compound & symmetry & system & method & remark & result & experiment \\
\hline
CuBiTeSe & Pmc2$_{1}$ & (010) face, 13.1 Å film & PW91 & - & electron affinity 4.54 eV & - \\
3R-MoSe$_{2}$ & - & freestanding sheet, 2 layers & PET-OMat-S+D3(BJ) (machine-learned potential) & - & cleavage energy 0.56 J/m² & - \\
MgSnP2 & I-42d & - & MACE-MPA-0 (machine-learned potential) & - & highest zone-centre vibration of the computed cell 343.1 cm⁻¹ & - \\
Sb$_{2}$Se$_{3}$ & - & freestanding sheet & DFT-PBEsol & - & ionization potential 5.42 eV & - \\
monoclinic InGaO3 & C2/m & (100) surface, 19.1 Å film & PET-MAD-S 1.6 (machine-learned potential) & - & surface energy 0.57 J/m² & - \\
SnGeBi$_{4}$Te$_{8}$ & Cm & freestanding sheet, 1 layer & rev-vdW-DF2 & doubtful & electron affinity 5.12 eV & - \\
InGaAl4N6 & No. 8 & neutral Al vacancy (site 4 of 4), 36-atom cell, chemical potentials of the pure elements & MACE-MPA-0 (machine-learned potential) & - & formation energy 8.17 eV & - \\
Lu4O3S3 & Pm & - & RPBE & doubtful: it includes the strain energy of another functional's geometry & formation energy -2.63 eV per atom & - \\
Mo$_{2}$SSe$_{3}$ & Pmn2$_{1}$ & freestanding sheet, 2 layers & DFT (LDA) & doubtful & electron affinity 4.68 eV & - \\
TaNbSe$_{2}$Te$_{2}$ & P$\bar{6}$m2 & Bi substitutional on Se, 1 in 8 & PBE+D3(BJ) & - & substitution energy 2.03 eV & - \\
MgSn$_{2}$Br$_{6}$ & P$\bar{3}$1m & - & DFT-PBEsol & without LO-TO splitting & highest zone-center phonon frequency 203 cm⁻¹ & - \\
PtPdGeSi & Pmn2$_{1}$ & - & PET-OMat-S (machine-learned potential) & - & volume 16.0 Å³ per atom & - \\
Ta2TiGe2Si4 & C222 & (001) surface, 20.1 Å film & DFT-PBE & - & surface energy 2.42 J/m² & - \\
Ti$_{4}$Co$_{7}$Ge$_{6}$ & Im$\bar{3}$m & neutral Co-on-Ge antisite, 34-atom cell, from the pure elements & PET-OMat-S (machine-learned potential) & - & formation energy 1.40 eV & - \\
Cu$_{2}$NiSn & Cmcm & (001) face, 8.7 Å film & DFT-PBE & - & mean distance to the nearest neighbour 2.591 Å; distance between the film's outermost nuclei 6.980 Å; shortest distance between two atoms 2.567 Å & - \\
In$_{3}$Al$_{3}$SbP$_{2}$As$_{3}$ & P31m & (10$\bar{1}$0) face, 12.4 Å film & DFT-PBEsol & - & mean distance to the nearest neighbour 2.455 Å; distance between the film's outermost nuclei 11.30 Å; shortest distance between two atoms 2.310 Å & - \\
GeBi$_{4}$Te$_{7}$ & P$\bar{3}$m1 & neutral Te vacancy (site 4 of 4), 36-atom cell & PBE0@PBE & - & calculated widest gap near the Fermi level 1.208 eV; calculated gap between filled and empty levels 1.208 eV & undoped GeBi4Te7 (P-3m1): band gap 0.22 eV (0 K, intrinsic conductivity against temperature) \\
K$_{2}$MgH$_{2}$F$_{2}$ & I4/mmm & - & SevenNet-l3i5 (machine-learned potential) & - & volume 16.8 Å³ per atom & - \\
CaWO4 & I41/a & (001) surface, 11.5 Å film & HSE06@PBE & - & electron affinity 3.04 eV & - \\
LiTa$_{2}$S$_{4}$ & P$\bar{3}$m1 & - & optB88-vdW & doubtful: it includes the strain energy of another functional's geometry & formation energy -1.40 eV per atom & - \\
CuAlSiSe$_{4}$ & C2 & Ag substitutional on Cu, 1 in 6 & DFT-r2SCAN & doubtful & density of states within about 0.4 eV of the Fermi level 0.247 states/eV per atom & - \\
Hg$_{2}$GeO$_{4}$ & Fddd & freestanding sheet, 2 layers & PET-OMAD-S+D3(BJ) (machine-learned potential) & - & cleavage energy 0.91 J/m² & - \\
CuAl6 & C2/m & (100) surface, 16.8 Å film & DFT-PBEsol & - & mean distance to the nearest neighbour 2.691 Å; distance between the film's outermost nuclei 15.62 Å; shortest distance between two atoms 2.610 Å & - \\
GaN & - & (10$\bar{1}$0)-cut slab, about 14 Å thick, with B for the outermost Ga & DFT-r2SCAN & - & calculated smallest direct gap 2.262 eV & - \\
InN & - & - & DFT-r2SCAN & - & highest zone-centre vibration of the computed cell 573.4 cm⁻¹ & - \\
Cu$_{4}$Mn$_{2}$SnPtS$_{8}$ & Amm2 & - & DFT-PBEsol & - & mean distance from Pt to its 4 nearest neighbours 2.336 Å & - \\
SrScSi$_{4}$ & I$\bar{4}$m2 & (100) face, 4.2 Å film & DFT (LDA) & doubtful & density of states within about 0.2 eV of the Fermi level 0.463 states/eV per atom & - \\
SnSiO$_{4}$ & Cmmm & (010) face, 16.1 Å film & HSE06@PBE & - & calculated smallest direct gap 3.475 eV & - \\
příbramite (CuSbSe2) & Pnma & (010) surface, 10.1 Å film & PET-MAD-S 1.6 (machine-learned potential) & - & surface energy 0.29 J/m² & - \\
WMo$_{2}$ & P$\bar{3}$m1 & (0001) face, 10.9 Å film & DFT-r2SCAN & - & density of states within about 0.2 eV of the Fermi level 0.625 states/eV per atom & - \\
InAlN2 & P3m1 & Si substituting for Al (site 1 of 2), 12.5% Si & DFT-PBEsol & - & lattice constant a 3.295 Å; lattice constant c 10.90 Å; mean distance from the doped site to its 4 nearest neighbours 1.829 Å; change in volume per atom -0.445 % & - \\
TiPtTe$_{4}$ & C2/m & - & PBE+D3(BJ) & doubtful: the cell and its end members may not have kept one structure & energy of mixing from PtTe2 and TiTe2 in the P-3m1 structure 122.0 meV/atom & - \\